Computed values

According to PET-OMat-S (machine-learned potential), Co₄Ni₃Ga intermetallic (space group I4/mmm, tetragonal) has a cell volume per atom of 11.2 Å³ per atom. Measurements on unstrained C6H6N4O2 (P-1) find a volume of 9.31 Å³/atom (153 K, diffraction). According to PET-OMAD-S+D3(BJ) (machine-learned potential), C₆H₆N₄O₂ (space group P-1, triclinic) (ε_biax = -3% in the (001) plane) has a cell volume per atom of 8.6 Å³ per atom. At the DFT-HSE06 level, PbRu₂S₆ (lead ruthenium sulfide) (space group P-31m, trigonal) (4 GPa) shows a cell volume per atom of 17.7 Å³ per atom. At the MACE-MPA-0 (machine-learned potential) level, Ni5Cu7 (space group P3m1) (at 1.5 GPa) shows a cell volume per atom of 11.4 Å³ per atom. Experiment gives unstrained BaBiO3 (C2/m) a volume of 16.42 Å³/atom (diffraction). According to DFT-PBEsol, monoclinic BaBiO3 (space group C2/m) (+1.5% uniaxial strain along [001]) has a cell volume per atom of 16.5 Å³ per atom. At the DFT-PBEsol level, Cu₅Sn intermetallic (space group Cmmm, orthorhombic) (8 GPa) shows a cell volume per atom of 12.4 Å³ per atom. When unstrained K2PtBr6 (Fm-3m) is measured, the volume is 30.80 Å³/atom (diffraction). At the DFT-PBEsol level, K₂PtBr₆ (potassium bromoplatinate) (space group P4/mnc, tetragonal) (ε_biax = +2.25% in the (001) plane) shows a cell volume per atom of 30.2 Å³ per atom. At the DFT-HSE06 level, SrAu₃Pb intermetallic (space group P4/nmm, tetragonal) shows a cell volume per atom of 25.4 Å³ per atom.